{"formula": "orthorhombic CuNi4O5", "sg": "Cmcm, #63", "xc": "r2SCAN+U", "volume [Å³ per atom]": 9}
{"formula": "tetragonal TaMo8Fe", "sg": "P4mm, #99", "xc": "r2SCAN", "volume [Å³ per atom]": 16}
{"formula": "CuRhO2", "sg": "P3m1", "measured": "CuRhO2 (R-3m): volume = 11.71 Å³/atom (diffraction)", "xc": "r2SCAN+U", "volume [Å³ per atom]": 11}
{"formula": "RbKMgCl4", "sg": "Pnma", "xc": "r2SCAN", "volume [Å³ per atom]": 36}
{"formula": "Ge3Si", "sg": "P-4m2", "xc": "HSE06", "volume [Å³ per atom]": 22}
{"formula": "triclinic Cr2Ti3GeO11", "sg": "P-1, #2", "xc": "r2SCAN+U", "volume [Å³ per atom]": 10}
{"formula": "tetragonal UFeC2", "sg": "P4/nmm, #129", "xc": "r2SCAN", "volume [Å³ per atom]": 12}
{"formula": "tetragonal Sr3RuO5", "sg": "P4/mmm, #123", "xc": "r2SCAN", "volume [Å³ per atom]": 15}
{"formula": "cubic Si5As6H2", "sg": "I-43m, #217", "xc": "r2SCAN", "volume [Å³ per atom]": 22}
{"formula": "rhombohedral YScZr2N4", "sg": "R-3m, #166", "xc": "r2SCAN", "volume [Å³ per atom]": 12}
{"formula": "monoclinic NaLi2BaYCd2Sb4", "sg": "P21/m, #11", "xc": "r2SCAN", "volume [Å³ per atom]": 28}
{"formula": "D023 MgAg3", "measured": "MgAg3 (Pm-3m): volume = 17.34 Å³/atom (diffraction)", "xc": "r2SCAN", "volume [Å³ per atom]": 17}